HfSnO4 in P-4m2, at 5 GPa
functional: PBEsol
volume per atom: 10.9 Å³ per atom

wurtzite MgSe in P63mc
functional: PBE
volume per atom: 26.9 Å³ per atom

berndtite (tin(IV) sulfide) in P-3m1, no. 164, uniaxial strain ε = -3% along [11-20]
functional: PBE+rVV10L
volume per atom: 23.3 Å³ per atom

Rb2KAlF6 in Fm-3m
functional: TPSS
volume per atom: 17.1 Å³ per atom

sodium scandium zirconium oxide (NaScZr2O6) in Amm2, no. 38
functional: PBE
volume per atom: 14.3 Å³ per atom

TiTaCoAl3 in Amm2
functional: PET-OMat-S (machine-learned potential)
volume per atom: 15.0 Å³ per atom

scandium cobalt boride (ScCo3B2) in P6/mmm, no. 191, biaxially strained by +0.75% in the (11-20) plane
functional: PBE
volume per atom: 10.3 Å³ per atom
measured: unstrained ScCo3B2 (P6/mmm): volume = 10.27 Å³/atom (diffraction)

cubic lanthanum orthoferrite in Pm-3m, no. 221, at p = 6 GPa
functional: PBE
volume per atom: 11.1 Å³ per atom
measured: LaFeO3 (Pnma) at ambient pressure: volume = 12.10 Å³/atom (50 K, diffraction)

Cd3SnTe4 in Imma
functional: r2SCAN
volume per atom: 29.0 Å³ per atom

calcium zirconium tin oxide (Ca2ZrSnO6) in Fm-3m, no. 225
functional: r2SCAN
volume per atom: 13.5 Å³ per atom

tantalum tungsten carbide (Ta3WC4) in P2/m, no. 10
functional: LDA
volume per atom: 10.5 Å³ per atom

BST 50/50 (BaSrTi2O6) in Amm2, no. 38, biaxially strained by +1.2% in the (001) plane
functional: r2SCAN
volume per atom: 12.7 Å³ per atom